| Crystal | Space group | Theory | v_L (polycrystal) [km/s] | v_t (polycrystal) [km/s] | Θ_D (elastic) [K] | experiment |
|---|---|---|---|---|---|---|
| CuAuS | Cmcm | r²SCAN, from the elastic constants | 3.26 | 1.20 | 136 | - |
| In4Sb3P | P-43m | r²SCAN+rVV10, from the elastic constants | 3.87 | 2.09 | 217 | - |
| K3Y(BO3)2 | Pnnm | r²SCAN, from the elastic constants | 5.86 | 2.60 | 277 | - |
| tetragonal Zn2TiO4 | - | r²SCAN, from the elastic constants | 7.07 | 3.50 | 526 | - |
| Ca2Nb2O7 | P-1 | r²SCAN, from the elastic constants | 5.15 | 2.73 | 354 | - |
| Ag2O3 | Fdd2 | r²SCAN, from the elastic constants | 4.57 | 2.35 | 329 | - |
| Ag8SiS6 | Pna21 | r²SCAN, from the elastic constants | 3.32 | 1.43 | 177 | Debye temperature 164 K (from the speeds of sound, on a polycrystal) |
| spinel Ni2GeO4 | - | r²SCAN+U, from the elastic constants | 7.39 | 3.89 | 601 | longitudinal speed of sound 7.14 km/s (spinel, polycrystal), transverse speed of sound 3.93 km/s (spinel, polycrystal) |
| gamma-WO3 | - | r²SCAN+U, from the elastic constants | 3.82 | 2.59 | 351 | WO3 (phase not stated): Debye temperature 380 K (1 to 55 K, calorimetric, heat capacity) |
| shcherbinaite (V2O5) | - | r²SCAN+U, from the elastic constants | 5.72 | 3.21 | 425 | - |
| CuV2O6 | P-1 | r²SCAN+U, from the elastic constants | 4.41 | 2.68 | 350 | - |
| calcite-type ScBO3 | R-3c | r²SCAN, from the elastic constants | 9.20 | 5.00 | 760 | - |